First-principles data

[rev-vdW-DF2] dry ice (carbon dioxide): mean atomic volume = 14.7 Å^3/atom; vs lab value: volume 14.82 Å³/atom (150 K, diffraction)
[r2SCAN] LaAu2Si2 [I4/mmm]: mean atomic volume = 19.6 Å^3/atom; vs lab value: volume 19.15 Å³/atom (diffraction)
[r2SCAN+rVV10] ordered YMg0.75Zn0.25 [P4/mmm]: mean atomic volume = 26.1 Å^3/atom
[PBEsol] N4 Sc2 Zr3 [P-3m1]: mean atomic volume = 12.8 Å^3/atom
[HSEsol] Cu1 Ge1 La3 Se7 [P6_3]: mean atomic volume = 24.9 Å^3/atom; vs lab value: volume 25.46 Å³/atom (diffraction)
[r2SCAN+rVV10] Ba6 O2 Sb3 [I4/mmm]: mean atomic volume = 35.3 Å^3/atom
[r2SCAN+rVV10] arsenopyrite-type RuSbTe: mean atomic volume = 22.1 Å^3/atom
[r2SCAN] Cr1 La36 Mo5 O72 [P-1]: mean atomic volume = 15.9 Å^3/atom
[r2SCANh] Bi3GaSi6O18 [P3]: mean atomic volume = 13.7 Å^3/atom
[r2SCAN] Fe1 Si1 Zr1 [Pnma], no spin: mean atomic volume = 14.7 Å^3/atom
[r2SCANh] Ag8 Hf4 O32 P7 Ta1 [P1]: mean atomic volume = 14.6 Å^3/atom
[r2SCAN] Cu1 O3 S1 Sr2 V1 [P4/nmm]: mean atomic volume = 14.7 Å^3/atom
[HSE06+D3] Br24 Ge1 H32 N8 Te3 [Pm-3m]: mean atomic volume = 17.0 Å^3/atom
[HSE06] La1 Sc3 Se6 [P2_1/m]: mean atomic volume = 24.1 Å^3/atom
[HSE06] Cr7 Cs24 O28 S1 [P1]: mean atomic volume = 24.2 Å^3/atom
[HSE06] Na2BaGeO4 [P213]: mean atomic volume = 16.1 Å^3/atom
[r2SCAN] Co1 Fe64 Si63 [Pm-3m]: mean atomic volume = 10.1 Å^3/atom
[r2SCAN] Sm2GeO2(BO3)2 [C2/c]: mean atomic volume = 11.9 Å^3/atom; vs lab value: Sm2GeO2(BO3)2 (Pbcn): volume 10.91 Å³/atom (293 K, diffraction)
[B3LYP] HgZn15Ga8O16N8 [P1]: mean atomic volume = 12.3 Å^3/atom
[r2SCAN] Ir1 Pr1 Sb1 [Pnma]: mean atomic volume = 22.8 Å^3/atom
[HSE06] O3 Sr2 Zn1 [Cmc2_1]: mean atomic volume = 17.2 Å^3/atom
[r2SCAN] Ba1 Ge2 In2 [P-3m1]: mean atomic volume = 28.5 Å^3/atom
[r2SCAN+U] inverse spinel magnesium ferrite [P4_122]: mean atomic volume = 10.5 Å^3/atom; vs lab value: volume 9.98 Å³/atom (diffraction)
[r2SCAN+rVV10] Ge6 Ni4 Sc5 [Immm]: mean atomic volume = 16.0 Å^3/atom
[HSE06] CaTaO2N (calcium tantalum oxynitride) [Pmc2_1]: mean atomic volume = 12.3 Å^3/atom
[r2SCAN] Ca1 Mg4 Pd2 [P4_2/mnm]: mean atomic volume = 21.0 Å^3/atom
[r2SCAN] Cu9Au5 [C2/m]: mean atomic volume = 13.7 Å^3/atom
[r2SCAN+rVV10] Ag3 Se4 Sn1 [I-42m]: mean atomic volume = 26.7 Å^3/atom
[r2SCAN] WGe2 (tungsten digermanide) [I4/mmm]: mean atomic volume = 15.1 Å^3/atom
[r2SCAN] Fe65 Si63 [Pm-3m]: mean atomic volume = 10.1 Å^3/atom
[HSEsol] Ga2 Sr1 Te4 [Cccm]: mean atomic volume = 32.1 Å^3/atom; vs lab value: volume 32.54 Å³/atom (diffraction)
[r2SCAN] ordered Hf0.5Zr4.5In [Amm2]: mean atomic volume = 22.9 Å^3/atom